Within rev-vdW-DF2, zavaritskite (bismuth oxyfluoride) is found to have a calculated band gap of 3.2 eV. In experiments on it, the band gap is 3.64 eV (optical gap).
Within hybrid DFT (HSE06), SrTlI₃ [Pnma] is found to have a calculated band gap of 4.0 eV.
NaGeTaO₅ [C2/c] was studied in hybrid DFT (HSE06), where its calculated band gap equals 5.2 eV.
Within hybrid DFT (HSE06), ZnMgCaN₂ [P3m1] is found to have a calculated band gap of 2.4 eV. In the lab, ZnMgCaN2 (alloy, P-3m1) shows a band gap of 2.45 eV (300 K, band-to-band photoluminescence peak).
Within DFT (r2SCAN), TaWB2 [Amm2] is found to have a calculated band gap of 0.0 eV.
LiAsSe₂ [Cc] was studied in hybrid DFT (HSE06), where its calculated band gap equals 0.9 eV. In experiments on it, the band gap is 1.06 eV (powder).
NaSbSe₂ [Fdd2] was studied in hybrid DFT (HSE06), where its calculated band gap equals 1.4 eV. In the lab, NaSbSe2 (Fm-3m) shows a band gap of 1.3 eV (298 K, approximate).
Within hybrid DFT (HSE06), ilmenite silver antimonate [R3̄] is found to have a calculated band gap of 1.8 eV. As measured, it has a band gap of 2.5 eV (ilmenite, ceramic, 300 K, spectroscopic ellipsometry).
Within hybrid DFT (HSE06), TmBa₂O₃F [I4mm] (remark: 4f levels left out) is found to have a calculated band gap of 5.1 eV.
Within hybrid DFT (HSE06), Na₂CsBP₂ [Cm] is found to have a calculated band gap of 2.7 eV.
Within hybrid DFT (HSE06), CsK3O2 [R-3m] is found to have a calculated band gap of 2.0 eV.
Within DFT (r2SCAN), GeOsS [Pmn2₁] is found to have a calculated band gap of 0.9 eV.
BiPt₃La₂ [R3̄m] was studied in DFT (PBE), where its calculated band gap equals 0.0 eV.
Within DD-r2SCANH with spin-orbit coupling, CuRbC₂ [P4/mmm] is found to have a calculated band gap of 3.9 eV.
Within hybrid DFT (HSE06), CsPF6 [Fm-3m] is found to have a calculated band gap of 9.3 eV.
FeTiO3 [R-3] (no spin) was studied in r2SCAN+U, where its calculated band gap equals 1.8 eV.
Tl3OBr [P63/mmc] was studied in hybrid DFT (HSE06), where its calculated band gap equals 1.8 eV.
Within hybrid DFT (HSE06), CuAu-I ordered In₀.₅Ga₀.₅As [P4̄m2] is found to have a calculated band gap of 0.6 eV. Measurements on In0.5Ga0.5As (alloy, F-43m) find a band gap of 0.72 eV (polycrystal, 300 K, direct, n = 5e16 to 2.5e18 cm-3, photoconductivity).
Within DD-r2SCANH with spin-orbit coupling, GaBaF₅ [P2₁2₁2₁] is found to have a calculated band gap of 11.8 eV.
NbTlCs₂Se₄ [I4̄2m] was studied in hybrid DFT (HSE06), where its calculated band gap equals 2.6 eV.
potassium tetrafluoroargentate(II) [I4/mmm] was studied in DFT (r2SCAN), where its calculated band gap equals 0.0 eV.
Nd₂(OH)₆·3H₂O [Pmn2₁] was studied in r2SCAN+rVV10 (remark: 4f levels left out), where its calculated band gap equals 5.1 eV.
Within r2SCANh, ThTeO₄ [P2/c] is found to have a calculated band gap of 3.0 eV.
ScHoO₂Cl₂ [Pmma] was studied in hybrid DFT (HSE06) (remark: 4f levels left out), where its calculated band gap equals 5.9 eV.
Ga₂NiY [Cmcm] was studied in DFT (r2SCAN), where its calculated band gap equals 0.0 eV.
Within hybrid DFT (HSE06), PaTlF₆ [R3̄m] is found to have a calculated band gap of 5.5 eV.
Within hybrid DFT (HSE06), HgLaF₅ [P6̄m2] is found to have a calculated band gap of 4.0 eV.
Li2UO4 [C2/m] was studied in hybrid DFT (HSE06), where its calculated band gap equals 3.8 eV.
Within hybrid DFT (HSE06), TiNaKO₃ [C2/c] is found to have a calculated band gap of 5.5 eV.
Within r2SCAN+U, AuMnKCl₆ [I4̄] is found to have a calculated band gap of 0.7 eV.
InCsSe₂ [I4̄m2] was studied in hybrid DFT (HSE06), where its calculated band gap equals 2.1 eV. As measured, InCsSe2 (phase not stated) has a band gap of 2.81 eV.
Na₆O₉S₂ [Fm3̄m] was studied in hybrid DFT (HSE06), where its calculated band gap equals 4.7 eV.